Task: estimate the PBE result for WHfO4 [Pc, #7] (ε_biax = -0.8% in the (010) plane).
Answer: average volume per atom 11 Å^3/atom

Task: estimate the PET-MAD-S 1.6+D3(BJ) (machine-learned potential) result for ordered Cd0.5Hg0.5Br2 [P-4m2, #115] (ε_biax = -0.75% in the (001) plane).
Answer: strain energy E_s 0.282 meV atom⁻¹ and average in-plane normal stress (+ tensile, − compressive) -0.183 GPa

Q: What does PBE give for Ni2GaSb [Pmn21] (+1.2% biaxial strain in the (001) plane)?
A: The average volume per atom is 16 Å^3/atom.

Q: What does MACE-MPA-0 (machine-learned potential) give for ordered PbS0.4Se0.6 [C2/m, #12]?
A: The softest optical mode frequency at q = 0 (negative if unstable) is 18.01 cm-1.

Q: What does SevenNet-l3i5 (machine-learned potential) give for Li2NbSbO6 [R-3] (remark: without LO-TO splitting)?
A: The highest phonon wavenumber at q = 0 (without LO–TO splitting) is 809 cm-1.

Task: estimate the PET-OMat-S (machine-learned potential) result for Fe2Ni [Fm-3m, #225].
Answer: modulus of rigidity (Hill average) 1.98 GPa, aggregate Young's modulus Y (VRH) 5.91 GPa, single-crystal elastic constant C11 125.2 GPa, single-crystal elastic constant C12 119.2 GPa, single-crystal elastic constant C44 1.49 GPa and Voigt-Reuss-Hill Poisson ratio ν_VRH 0.492

Task: estimate the PBEsol result for Zr2CSn MAX phase [P63/mmc] (-0.75% biaxial strain in the (0001) plane).
Answer: average volume per atom 17 Å^3/atom

Q: What does RPBE give for Fe5Co4Ni [Cmmm] (+0.8% biaxial strain in the (001) plane)?
A: The density of states N(E) averaged over approximately E_F ± 0.2 eV is 0.896 states/eV per atom, the electron spin polarization in an energy window around E_F is -69.01 % and the largest atomic spin magnetic moment is 2.778 Bohr magnetons.

Task: estimate the LDA result for GeSb2SeTe3 [Imm2, #44].
Answer: E_f 0.0 eV per atom

Task: estimate the SevenNet-0 (machine-learned potential) result for Fe2SrAs2 [I4/mmm, #139].
Answer: average volume per atom 18 Å^3/atom
Measurements on it find a volume of 19.04 Å³/atom (diffraction).

Task: estimate the PBE result for Si3Ge7C2 [Cm].
Answer: E_f 0.4 eV per atom

Task: estimate the PBE result for MoNbN2 [P3m1, #156] (at p = 2 GPa).
Answer: average volume per atom 13 Å^3/atom

Q: What does PBE give for rhombohedral TiBaO3 [R3m, #160] (ε_biax = -1.5% in the (0001) plane)?
A: The conduction-band effective mass is 1.47 m₀.
Experiment gives TiBaO3 (P4mm) an electron mass of 6.5 m_e (n-type).

Task: estimate the LDA result for CuPt-ordered InGaAs2 [R3m] (+2.4% biaxial strain in the (0001) plane) (remark: doubtful: the gap is so narrow that the bands may be crossed or inverted).
Answer: calculated minimum direct energy gap 0.102 eV
Experiment gives unstrained Ga0.5In0.5As (alloy, F-43m) a band gap of 0.81 eV.

Q: What does rev-vdW-DF2 give for CuNiTi2 [P2_1/m, #11]?
A: The density of states N(E) averaged over approximately E_F ± 0.2 eV is 0.651 states/eV per atom.

Q: What does PBEsol give for SnMo2TiS8 [C2/m, #12] (+1.5% axial strain in the [100] direction)?
A: The distance from Mo to its farthest first-shell neighbor is 2.412 Å and the mean lateral strain ε_lat is -0.288 %.

Q: What does SevenNet-l3i5 (machine-learned potential) give for TaRuBa2O6 [P4/mmm, #123]?
A: The softest optical mode frequency at q = 0 (negative if unstable) is 87.05 cm-1.

Task: estimate the LDA result for GeSi2 [Imma, #74] (at p = 1.5 GPa).
Answer: average volume per atom 20 Å^3/atom

Q: What does PBE give for La6ZnSnC2 [P4/mmm]?
A: The calculated VBM–CBM gap is 0.0 eV.

Task: estimate the mBJ result for ordered LiTa0.5Nb0.5O3 [R-3, #148].
Answer: conduction-band effective mass 0.80 m₀

Q: What does PBE give for ordered PbZr0.5Ti0.5O3 [Amm2, #38]?
A: The hole effective mass m_h* harmonically averaged over directions is 0.589 m₀.

Q: What does PBE give for Mg3Mn20P6 [Fm-3m]?
A: The largest atomic spin magnetic moment is 1.890 Bohr magnetons.

Q: What does r2SCAN give for TiCrCN [P4/mmm, #123] (-2% axial strain in the [100] direction) (remark: not the ground state)?
A: The net magnetic moment μ is 0.7 μ_B/atom.

Q: What does vdW-DF give for PdCo2Ni [P21/m]?
A: The density of states N(E) averaged over approximately E_F ± 0.2 eV is 0.952 states/eV per atom, the electron spin polarization in an energy window around E_F is -70.02 % and the largest atomic spin magnetic moment is 1.722 Bohr magnetons.